Calculated properties

defect chalcopyrite mercury indium selenide was studied in r2SCAN+D4, where its atomic volume equals 28.9 Å^3/atom. Measurements on HgIn2Se4 (I-4) find a volume of 28.00 Å³/atom (diffraction).